Q: What does HSE06 give for Sr3Ga2Cu2O5Se2 [I4/mmm]?
A: The computed Eg (direct) is 1.096 eV.

Task: estimate the mBEEF result for GaInAl2N4 [C2/m] (+0.75% [001] uniaxial strain).
Answer: computed Eg (direct) 2.820 eV

Task: estimate the HSE06@PBE result for IrTe6Br3 [R-3c] (+1.5% strain along [0001], no Poisson relaxation).
Answer: computed Eg (direct) 1.706 eV

Q: What does HSE06 give for CsSe3 [P-1] (lattice fixed to that of CsS3)?
A: The computed Eg (direct) is 1.268 eV.

Task: estimate the r²SCAN0 result for CdMg4S2Se3 [Imm2].
Answer: computed Eg (direct) 4.161 eV

Task: estimate the HSE06 result for BaZrF6 [Fm-3m] (-2.25% biaxial strain in the (110) plane).
Answer: computed Eg (direct) 9.151 eV, median energy of optical transitions 14.88 eV, ΔE vs. the undeformed cell 6.265 meV/atom and average in-plane stress (σxx + σyy)/2 (tensile > 0) -1.666 GPa

Task: estimate the r2SCAN result for CsMg4SbAs2 [P4/mmm] (biaxially strained by +2% in the (100) plane).
Answer: computed Eg (direct) 1.336 eV

Q: What does GW (G₀W₀@r²SCAN) give for MgBe3SeTe3 [R3m]?
A: The computed Eg (direct) is 4.124 eV.

Q: What does r²SCAN+D3(BJ) give for CaAgTeCl [R-3m]?
A: The computed Eg (direct) is 2.239 eV.

Task: estimate the HSE06@PBE result for MgSnO2 [Pmmn].
Answer: computed Eg (direct) 2.818 eV

Measurements on unstrained TiO2 (anatase, I41/amd) find a smallest direct gap of 3.5 eV.
Q: What does LDA give for anatase TiO2 [I41/amd] (biaxially strained by -3% in the (001) plane)?
A: The computed Eg (direct) is 2.635 eV.

Q: What does HSE06 give for Rb2LiRhF6 [Fm-3m]?
A: The computed Eg (direct) is 4.439 eV and the median energy of optical transitions is 16.13 eV.

Q: What does LDA give for C3H3N7S3 [P-1]?
A: The computed Eg (direct) is 0.829 eV.

Q: What does r²SCANh give for In4AlAsSb4 [R3m] (biaxially strained by -1.5% in the (0001) plane)?
A: The computed Eg (direct) is 0.183 eV.

As measured, Xe (fcc, Fm-3m) has a band gap of 9.3 eV.
Task: estimate the rev-vdW-DF2 result for Xe [Fm-3m].
Answer: computed Eg (direct) 6.006 eV

Q: What does HSE06 give for PdPbBr6 [R-3m] (lattice fixed to that of PdPbCl6)?
A: The computed Eg (direct) is 0.331 eV.

Task: estimate the r2SCAN result for CsRbAgAs [P21/m].
Answer: computed Eg (direct) 1.363 eV

Q: What does LDA give for Sr3CaS4 [P4/mmm]?
A: The computed Eg (direct) is 2.074 eV.

Task: estimate the HSE06+D3 result for NbSeSH [R3m].
Answer: computed Eg (direct) 2.714 eV and hole effective mass (harmonic mean over directions) 0.769 m0

Task: estimate the HSEsol result for Ti3Br2Cl4 [P3m1] (lattice fixed to that of Zr3Br2Cl4).
Answer: computed Eg (direct) 0.538 eV

Task: estimate the HSE12s result for BeHg3SeTe3 [Amm2].
Answer: computed Eg (direct) 0.630 eV

Q: What does HSE06+D3(BJ) give for C11H15AuCl2N2O2 [P1]?
A: The computed Eg (direct) is 2.787 eV and the hole effective mass (harmonic mean over directions) is 4.042 m0.

Q: What does GW (G₀W₀@PBE) give for TaNbO5 [Pm] (biaxially strained by +2.4% in the (001) plane)?
A: The computed Eg (direct) is 3.087 eV.

Task: estimate the r2SCAN result for Mg2SbP3 [Cmc21].
Answer: computed Eg (direct) 1.444 eV

Task: estimate the PBEsol result for RuAl2 [Fddd] (-1% biaxial strain in the (001) plane) (remark: doubtful: the gap is so narrow that the bands may be crossed or inverted).
Answer: computed Eg (direct) 1.234 eV

Q: What does RS-DDH give for C5H6N4S [P21]?
A: The computed Eg (direct) is 3.101 eV.

Task: estimate the MVS result for InGa4AlN6 [P3].
Answer: computed Eg (direct) 2.538 eV

Experimentally, unstrained CuNbO3 (C2/m) has a smallest direct gap of 2.09 eV (powder, diffuse reflectance).
Q: What does evGW@r²SCAN give for CuNbO3 [P21/c] (biaxially strained by -2% in the (001) plane)?
A: The computed Eg (direct) is 1.752 eV and the median energy of optical transitions is 5.986 eV.

Task: estimate the HSEsol+SOC result for Cs2ZnSi [Cmcm] (-2% biaxial strain in the (001) plane).
Answer: computed Eg (direct) 0.986 eV and hole effective mass (harmonic mean over directions) 0.584 m0

Task: estimate the GW (G₀W₀@PBE) result for SrGa2O4 [Pnma] (on the lattice of CaGa2O4).
Answer: computed Eg (direct) 5.223 eV

Task: estimate the PBEsol result for Sc3Y2Ga2N7 [R3m] (at 12 GPa).
Answer: computed Eg (direct) 0.858 eV

Task: estimate the r2SCAN result for MgAl2O4 [R3m].
Answer: computed Eg (direct) 5.664 eV